Calculated properties

Au₂In₂BiSb (#115), +3% biaxial strain in the (001) plane by r²SCAN -> lattice strain Δd/d0 of the (001) planes -3.303 %
BaCa₃Zn₄Ge₄ (#12), -2.4% uniaxial strain along [001] by vdW-DF2 -> V/N 25 Å^3/atom
Zn₂SnSiO₆ (#146) by r²SCAN+D3(BJ)-ATM (remark: without LO-TO splitting) -> ω_max(Γ) 780 cm⁻¹
Li₃NbSeTe₃ (#160) by r²SCAN -> min. optical phonon freq. at Γ (imag. as negative) -80.95 cm⁻¹
W2Mo2Te5Se3 (Pm) by rev-vdW-DF2 -> V/N 25 Å^3/atom
ZrCuGaSn (#2) by LDA -> calculated E_gap 0.0 eV
BaCaBiAsO₆ (#146) by SOGGA11 -> mean high-frequency relative permittivity 5.397, static refractive index n(0) averaged over directions 2.323, double refraction (ne − no) -0.102
TiMoGe₄ (#12) by r²SCAN -> formation energy -0.2 eV/atom
lanthanum carbide (#139), on the lattice of EuC2 by HISS -> calculated E_gap 0.0 eV [measured: unstrained LaC2 (I4/mmm): band gap 0 eV (a metal, no gap)]
cubic ReO3 (Pm-3m), at 12 GPa by WC -> density of states N(E) averaged over approximately EF ± 0.2 eV 0.200 states/eV per atom, average vF 9.367 10⁵ m/s
CsCl-type CoFe, -3% biaxial strain in the (111) plane by HSE06 (remark: without LO-TO splitting) -> ω_max(Γ) 312 cm⁻¹
TaNb₂C₂ (#127) by r²SCAN+SOC -> density of states N(E) averaged over approximately EF ± 0.4 eV 0.414 states/eV per atom, enthalpy of mixing ΔH_mix from the P4/mbm end members Nb₃C₂ and Ta₃C₂ -9.049 meV per atom
Nb₂WB₆ (#166) by r²SCAN (remark: doubtful: the cell and its end members may not have kept one structure) -> enthalpy of mixing ΔH_mix from the P6/mmm end members NbB₂ and WB₂ -2.806 meV per atom
PtAl₅ (#164) by HSE12s -> calculated E_gap 0.0 eV
Mn₃Co₄Ge (#139), +1.6% biaxial strain in the (100) plane, other dimensions held by HSE06 -> calculated E_gap 0.0 eV
CaPdO₃ (#12) by MACE-MPA-0 (machine-learned potential) -> formation energy -1.5 eV/atom
SrMoF₆ (#87) by PBEsol -> single-crystal elastic constant C13 6.70 GPa, single-crystal elastic constant C33 136.8 GPa, single-crystal elastic constant C44 5.31 GPa, maximum spin magnetic moment on a single atom 1.234 μB, Hill-averaged Poisson ratio 0.300
CdZn4Se2Te3 (R3m), -2% uniaxial strain along [1-100] by Stillinger-Weber (force field) -> V/N 27 Å^3/atom
SrAg₅ (#216), at 0.5 GPa by HSE06 -> min. optical phonon freq. at Γ (imag. as negative) 49.96 cm⁻¹
Ag2LiGaF6 (Fm-3m), on the lattice of K2LiGaF6 by r²SCAN -> average nearest-neighbor distance 2.099 Å, mean Ag-site bond distance (CN = 12) 2.803 Å
Na₂Bi₂O₂SSe (#99), +1.5% uniaxial strain along [001] by BLYP -> V/N 21 Å^3/atom
HfZrTi₂S₈ (#156) by LC-ωPBE -> calculated lowest direct band-gap energy E_dir 5.662 eV
Heusler ScNi₂Sn by LAK -> calculated E_gap 0.0 eV
ScCo₂Pb (#225) by r²SCAN -> cell length a 6.298 Å, calculated density 9.839 g/cc, average nearest-neighbor distance 2.727 Å